Q: What does HSE06 give for ThOS [P4/nmm]?
A: The calculated E_g^dir is 2.05 eV.
In the lab, it shows a band gap of 2.22 eV (single crystal, single-crystal optical absorption).

Q: What does HSE06 give for K3AuTe [Pnma]?
A: The calculated E_g^dir is 2.44 eV and the calculated band gap in the presence of spin-orbit coupling is 2.22 eV.

Q: What does HSE06 give for Mg2SnSiP4 [No. 82]?
A: The calculated E_g^dir is 2.32 eV and the calculated band gap in the presence of spin-orbit coupling is 2.31 eV.

Q: What does r²SCANh give for Ni2GeO4 [Fd-3m]?
A: The calculated E_g^dir is 3.60 eV, the calculated band gap in the presence of spin-orbit coupling is 3.59 eV, the theoretical density is 6.11 g/cm3 and the energy above the convex hull of competing phases is -53 meV atom⁻¹.

Task: estimate the HSE06 result for GaSiO3 [No. 15].
Answer: calculated E_g^dir 4.27 eV

Task: estimate the r2SCAN result for Ba2ZnN2 (barium zinc nitride) [No. 139].
Answer: calculated E_g^dir 0.76 eV

Q: What does HSE06 give for Ti3SnO8 [P2/m]?
A: The calculated E_g^dir is 3.50 eV, the theoretical density is 5.04 g/cm3 and the energy above the convex hull of competing phases is 39 meV atom⁻¹.

Q: What does r2SCAN give for Na4NpSe5 (sodium neptunium selenide) [No. 87]?
A: The calculated E_g^dir is 0.35 eV.

Q: What does HSE06 give for Pb2CdTeO6 [C2/c]?
A: The calculated E_g^dir is 3.82 eV.

Task: estimate the HSE06 result for quartz-type gallium phosphate.
Answer: calculated E_g^dir 6.80 eV and calculated band gap in the presence of spin-orbit coupling 6.68 eV
As measured, it has a band gap of 7.1 eV.

Task: estimate the HSE06 result for AgBiO2 (silver bismuth oxide) [No. 11].
Answer: calculated E_g^dir 2.89 eV

Task: estimate the HSE06 result for BaTeS3 [No. 62].
Answer: calculated E_g^dir 2.95 eV and calculated band gap in the presence of spin-orbit coupling 2.69 eV

Q: What does HSE06 give for BaIn2P2 (barium indium phosphide) [No. 194]?
A: The calculated E_g^dir is 0.79 eV and the calculated band gap in the presence of spin-orbit coupling is 0.79 eV.

Q: What does PBE0 give for Sr4CdO5 (strontium cadmium oxide) [No. 87]?
A: The calculated E_g^dir is 4.61 eV, the theoretical density is 5.56 g/cm3 and the energy above the convex hull of competing phases is 16 meV atom⁻¹.

Q: What does HSE06 give for Ba2La2Se5 (barium lanthanum selenide) [No. 64]?
A: The calculated E_g^dir is 2.15 eV and the calculated band gap in the presence of spin-orbit coupling is 1.99 eV.

Q: What does HSE06 give for CdThMo3O12 (cadmium thorium molybdenum oxide) [No. 176]?
A: The calculated E_g^dir is 5.26 eV.

Task: estimate the HSE06 result for SrCdGeS4 [No. 40].
Answer: calculated E_g^dir 3.35 eV and calculated band gap in the presence of spin-orbit coupling 3.35 eV
As measured, it has a band gap of 2.6 eV (powder) and a band gap of 2.6 eV (orthorhombic).

Q: What does HSE06 give for lead tetraborate [No. 31]?
A: The calculated E_g^dir is 6.32 eV and the calculated band gap in the presence of spin-orbit coupling is 5.06 eV.

Q: What does HSE06 give for NaSrSb (sodium strontium antimonide) [No. 62]?
A: The calculated E_g^dir is 1.75 eV and the calculated band gap in the presence of spin-orbit coupling is 1.55 eV.

Task: estimate the HSE06 result for AlGeO3 [No. 162].
Answer: calculated E_g^dir 4.99 eV and calculated band gap in the presence of spin-orbit coupling 4.99 eV

Q: What does HSE06 give for Mg4ZnO5 (magnesium zinc oxide) [No. 87]?
A: The calculated E_g^dir is 5.76 eV.

Task: estimate the HSE06 result for TiGe2O6 [No. 15].
Answer: calculated E_g^dir 5.20 eV and calculated band gap in the presence of spin-orbit coupling 5.13 eV

Task: estimate the HSE06 result for Bi4SnTe7 (bismuth tin telluride) [No. 164].
Answer: calculated E_g^dir 0.66 eV and calculated band gap in the presence of spin-orbit coupling 0.10 eV

Q: What does HSE06 give for Y3AlSe6 (yttrium aluminum selenide) [No. 36]?
A: The calculated E_g^dir is 2.62 eV and the calculated band gap in the presence of spin-orbit coupling is 2.55 eV.

Q: What does HSE06 give for Mg2ZnS3 (magnesium zinc sulfide) [No. 36]?
A: The calculated E_g^dir is 4.24 eV.

Task: estimate the HSE06 result for β-strontium orthosilicate.
Answer: calculated E_g^dir 6.47 eV

Task: estimate the r2SCAN result for Gd5Ru2O12 [C2/m].
Answer: calculated E_g^dir 1.20 eV

Q: What does HSE06 give for B-Ta2O5 [C2/c]?
A: The calculated E_g^dir is 4.92 eV, the calculated band gap in the presence of spin-orbit coupling is 4.70 eV, the theoretical density is 8.73 g/cm3 and the energy above the convex hull of competing phases is 9 meV atom⁻¹.
Experimentally, Ta2O5 (Amm2) has a band gap of 4.0 eV (powder, diffuse reflectance). Experimentally, Ta2O5 (phase not stated) has a band gap of 4.0 eV (approximate) and a density of 8.02 g/cm³.

Q: What does HSE06 give for La2Pt2O7 (lanthanum platinum oxide) [No. 227]?
A: The calculated E_g^dir is 2.93 eV and the calculated band gap in the presence of spin-orbit coupling is 2.45 eV.

Task: estimate the HSE06 result for Cd2AsBr [I-42d].
Answer: calculated E_g^dir 1.46 eV and calculated band gap in the presence of spin-orbit coupling 1.37 eV

Q: What does r²SCANh give for Sr3B2S6 [No. 15]?
A: The calculated E_g^dir is 3.33 eV, the theoretical density is 3.08 g/cm3 and the energy above the convex hull of competing phases is -16 meV atom⁻¹.

Task: estimate the HSE06 result for Ruddlesden-Popper Ba2ZrO4.
Answer: calculated E_g^dir 4.79 eV